Compound; Space group; Case; Method; Remark; Result; lab value
NiSr2BaSi2O8; P-3m1, no. 164; -; CAM-B3LYP; -; computed band gap 8.78 eV; -
Zr2CO; R-3m, no. 166; external pressure of 4 GPa; r2SCAN meta-GGA; -; "lattice constant a 3.263 Å; lattice constant c 16.18 Å; density 7.029 g/cm³; mean distance to the nearest neighbour 2.288 Å; shortest distance from Zr to its first shell of neighbours 2.257 Å; longest distance from Zr to its first shell of neighbours 2.379 Å"; -
Sn2ZrS2Se4; C2/m, no. 12; -; HSE06+D3(BJ); -; computed band gap 0.84 eV; -
PbMgCs2S4; I-42m, no. 121; -; GGA-PBEsol; -; volume 29.4 Å³ per atom; -
Zr2LaBaO5; P4/mmm, no. 123; -; MACE-MPA-0 (machine-learned potential); -; "shear modulus (Hill average) 54.70 GPa; Young's modulus (Hill average) 143.8 GPa; elastic constant C11 282.9 GPa; elastic constant C12 111.4 GPa; elastic constant C13 76.97 GPa; elastic constant C33 146.3 GPa"; -
TiHf2Ge6; C222; -; r2SCAN meta-GGA; -; "density of states within about 0.4 eV of the Fermi level 0.385 states/eV per atom; highest zone-centre vibration of the computed cell 260.0 cm⁻¹"; -
Ag2ZnSiSTe3; Cm; -; PET-MAD-S 1.6 (machine-learned potential); -; elastic Debye temperature 196.9 K; -
Hg4S3Te; P-4m2, no. 115; -; SCAN; doubtful: it includes the strain energy of another functional's geometry; formation energy -0.15 eV per atom; -
rhombohedral KNbO3; R3m; -; MS0; -; computed band gap 3.04 eV; -
Sc2CaSrP2O2; Pm, no. 6; -; r2SCAN meta-GGA; -; computed band gap 1.84 eV; -
TaBi2NaO6; R3, no. 146; -; mBEEF; -; hole mass (harmonic mean over directions) 2.929 m_e; -
Sn3Pt2Sc3; P-62m, no. 189; -; GAM; -; formation energy -0.72 eV per atom; -
VTiO4; Pnc2, no. 30; -; HSE06 hybrid DFT; -; largest spin moment on one atom 0.864 μB; -
rhombohedral Al4C3; R-3m, no. 166; [0001]–[11-20] shear strain: +3.6%; GGA-PBEsol; -; computed band gap 1.17 eV; unstrained Al4C3 (R-3m): band gap 2.0 eV (approximate value)
Cu3Au-type InPt3; -; uniaxially strained by +1.2% along [001]; HSE06 hybrid DFT; -; "density of states within about 0.2 eV of the Fermi level 0.598 states/eV per atom; mean Fermi velocity 4.901 10⁵ m/s; energy relative to the unstrained cell 1.266 meV/atom; uniaxial stress, positive in tension 2.039 GPa"; -
Al4SeS5; Cm; -; r2SCAN+D4; doubtful: it includes the strain energy of another functional's geometry; energy of mixing from Al2Se3 and Al2S3 in the P3m1 structure 1.166 meV/atom; -
UCdNAs; R-3m; -; HSE06 hybrid DFT; -; "density of states within about 0.2 eV of the Fermi level 0.241 states/eV per atom; spin polarisation near the Fermi level 58.82 %; largest spin moment on one atom 1.014 μB"; -
TaP; I41md, no. 109; -0.8% equibiaxial strain in (001); DFT-LDA; without LO-TO splitting; highest zone-center phonon frequency 416 cm⁻¹; unstrained TaP (I41md): highest zone-centre phonon 411 cm⁻¹ (single crystal, Raman at room temperature)
InSc2CuN; P4/mmm, no. 123; -; N12; -; lowest optical phonon at the zone centre (negative if imaginary) 80.34 cm⁻¹; -
RuIr3; P4/mmm, no. 123; -; BEEF-vdW; -; "density of states within about 0.2 eV of the Fermi level 0.991 states/eV per atom; mean Fermi velocity 5.954 10⁵ m/s"; -
Sn2Co2ZrLa; P-3m1, no. 164; -; DFT-LDA; -; density of states within about 0.2 eV of the Fermi level 0.588 states/eV per atom; -
2H-WS2; -; uniaxially strained by -1.5% along [1-100]; rev-vdW-DF2; -; "energy relative to the unstrained cell 3.093 meV/atom; uniaxial stress, positive in tension -3.582 GPa"; -
CaMnRhP2; I-4m2; +0.5% uniaxial strain along [100]; DFT-LDA; -; volume 14.7 Å³ per atom; -
Si3C; P-3m1; -; HSE06 hybrid DFT; -; volume 14.6 Å³ per atom; -